Calculated properties

Q: What does DFT-PBEsol give for TiGeO4 (I-4m2) (1 + 1 superlattice)?
A: The highest zone-centre vibration of the computed cell is 743.4 cm⁻¹.

Q: What does GFN1-xTB (tight binding) give for W<sub>2</sub>S<sub>3</sub>Se (P3m1)?
A: The volume is 17.4 Å³/atom.

Task: estimate the DFT-PBE result for Al<sub>2</sub>PSb (R3m).
Answer: density 3.395 g/cm³, mean distance to the nearest neighbour 2.468 Å, lattice constant a 4.142 Å, lattice constant c 20.42 Å and mean distance from Al to its 4 nearest neighbours 2.546 Å

Q: What does DFT-PBE give for TaWMo<sub>2</sub>As<sub>4</sub> (Pmm2)?
A: The formation energy is -0.20 eV/atom.

Task: estimate the PBE+D3 result for AlGaP2 (P-4m2) (2 + 2 superlattice) (remark: doubtful).
Answer: electron effective mass 0.34 m_e

Q: What does DFT-PBE give for CdAlGaS<sub>4</sub> (I-4) (superlattice, 1/1 stacking) (remark: doubtful)?
A: The hole mass (harmonic mean over directions) is 2.034 m_e.

Q: What does rev-vdW-DF2 give for MgScAu<sub>6</sub> (P-3m1) (superlattice, 2/2 stacking)?
A: The density of states within about 0.4 eV of the Fermi level is 0.461 states/eV per atom.

Q: What does MACE-MPA-0+D3(BJ) (machine-learned potential) give for cuprite-type Ag<sub>2</sub>O?
A: The volume is 18.1 Å³/atom.
Experimentally, Ag2O (Pn-3m) has a volume of 17.98 Å³/atom (diffraction).

Q: What does MACE-MPA-0 (machine-learned potential) give for TaNbCN (Pmm2) (superlattice, 1/1 stacking)?
A: The shear modulus (Hill average) is 117.6 GPa, the Young's modulus (Hill average) is 313.9 GPa and the highest zone-centre vibration of the computed cell is 532.8 cm⁻¹.

Task: estimate the PET-MAD-S 1.6 (machine-learned potential) result for CsSnICl<sub>2</sub> (P4/mmm).
Answer: elastic constant C44 4.35 GPa and highest zone-centre vibration of the computed cell 80.53 cm⁻¹

Task: estimate the MACE-MPA-0 (machine-learned potential) result for MoWP₂As₂ (Cm).
Answer: formation energy -0.25 eV/atom

Task: estimate the PET-MAD-S 1.6 (machine-learned potential) result for cubic AlSb.
Answer: shear modulus (Hill average) 26.29 GPa, Young's modulus (Hill average) 67.27 GPa, elastic constant C11 73.93 GPa, elastic constant C12 39.32 GPa, elastic constant C44 34.79 GPa and Poisson's ratio (Hill average) 0.280
As measured, it has a shear modulus of 31.9 GPa, a Young's modulus of 83 GPa (polycrystal, 298 K), a C11 of 89.4 GPa (300 K), a C12 of 44.2 GPa (ZnS type, single crystal, adiabatic), a C44 of 41 GPa and a Poisson's ratio of 0.268 (isotropic average of measured elastic constants).